Computed values

Sr₂MgReO₆ (space group Fm3̄m, cubic); DFT-PBE; largest local magnetic moment (spin contribution) 0.410 μ_B
CoFe(101̄0) surface (space group R3̄m, rhombohedral), 5.7 Å film; DFT-PBEsol; largest local magnetic moment (spin contribution) 2.822 μ_B
CdCl2-type NiI2 (space group R-3m), sheet, 2 layers; LDA (VWN) (remark: not the ground state); largest local magnetic moment (spin contribution) 1.149 μ_B
K2Te (space group Fm-3m), Sb substituting for Te, 1 in 8; DFT-PBE; largest local magnetic moment (spin contribution) 0.253 μ_B
Rb₂KFeF₆ (space group Fm3̄m, cubic); DFT-PBEsol; largest local magnetic moment (spin contribution) 3.906 μ_B
CePdBi (space group F-43m), (110) surface, 12.1 Å film; DFT-PBE; largest local magnetic moment (spin contribution) 1.001 μ_B
NdN (space group Fm3̄m, cubic); DFT (LDA); largest local magnetic moment (spin contribution) 2.981 μ_B [measured: ordered moment = 2.69 μB (for Nd, powder neutron diffraction)]
ilmenite NiTiO₃ (space group R3̄, rhombohedral); DFT (r2SCAN) (remark: not the ground state); largest local magnetic moment (spin contribution) 1.610 μ_B [measured: ordered moment = 2.25 μB (ilmenite, for Ni)]
GeCr₂SiSe₆, two-dimensional crystal; hybrid DFT (HSE06); largest local magnetic moment (spin contribution) 3.194 μ_B
CoCrS₂Br₂ (space group Pmm2, orthorhombic), two-dimensional crystal, 1 layer; DFT (r2SCAN); largest local magnetic moment (spin contribution) 2.731 μ_B
Ni₃SO₆ (space group R3, rhombohedral); DFT-PBE; largest local magnetic moment (spin contribution) 1.389 μ_B
ScTiAl₂O₆ (space group R3, rhombohedral); optB86b-vdW; largest local magnetic moment (spin contribution) 0.843 μ_B
MnTe₂(001) surface (space group Pa3̄, cubic), 6.3 Å film; DFT-PBEsol; largest local magnetic moment (spin contribution) 3.083 μ_B
TiNi₂AuZn₂ (space group P4mm, tetragonal); DFT (r2SCAN) (remark: doubtful); largest local magnetic moment (spin contribution) 0.401 μ_B
CdCl2-type CoCl2 (space group R-3m), sheet, 1 layer; DFT (LDA); largest local magnetic moment (spin contribution) 2.466 μ_B
Mg₂CdHgTe₄ (space group Pm, monoclinic), neutral vacant Mg site (site 1 of 2), 32-atom cell; DFT (LDA); largest local magnetic moment (spin contribution) 0.001 μ_B
naquite (FeSi), (001) face, 6.6 Å film; DFT (r2SCAN); largest local magnetic moment (spin contribution) 2.330 μ_B
TiNbO4 (space group I-4m2); DFT-PBE; largest local magnetic moment (spin contribution) 0.463 μ_B
Cr₂O₃ (space group R3̄c, rhombohedral); r²SCAN+rVV10; largest local magnetic moment (spin contribution) 2.742 μ_B [measured: ordered moment = 2.8 μB (corundum, for Cr, neutron diffraction)]
Mn2SSe (space group P3m1), (11-20) surface, 6.0 Å film; DFT-PBEsol (remark: not the ground state); largest local magnetic moment (spin contribution) 3.887 μ_B
MnBi₂Te₄ (space group R3̄m, rhombohedral); optB88-vdW; largest local magnetic moment (spin contribution) 4.357 μ_B [measured: ordered moment = 4.04 μB (for Mn, 10 K, neutron powder diffraction)]
trigonal Se (space group P3221), Bi substituting for Se, under +1.6% of biaxial strain in the (0001) plane, 1 in 27; hybrid DFT (HSE06); largest local magnetic moment (spin contribution) 0.054 μ_B
La2O2Se (space group P-3m1), neutral La vacancy, 30-atom cell; DFT-PBEsol; largest local magnetic moment (spin contribution) 0.134 μ_B
Mg₃CdF₈ (space group Pmmm, orthorhombic), neutral vacant Mg site (site 3 of 3), 36-atom cell; DFT-PBEsol; largest local magnetic moment (spin contribution) 0.234 μ_B